Computed values

Tb3Ir2Ge3 (space group #63); r2SCAN; volume 20.2 Å³/atom
K2PbInBr5 (space group #36); r²SCAN+rVV10; volume 37.8 Å³/atom
Sr2Ag4Sn3Bi (space group #115); r2SCAN; volume 26.3 Å³/atom
Li2PbCeCl8 (space group P-1); r²SCAN+rVV10; volume 27.0 Å³/atom
C13H9N2O3ReS (space group #2); r²SCAN+rVV10; volume 11.4 Å³/atom
UBi2 (space group #129); r²SCAN+rVV10; volume 30.4 Å³/atom; vs experiment: volume 29.33 Å³/atom (diffraction)
cubic Laves phase SmRh2; r2SCAN; volume 18.0 Å³/atom; vs experiment: volume 17.86 Å³/atom (diffraction)
KNpSn2Cl8 (space group P-1); r²SCAN+U; volume 32.3 Å³/atom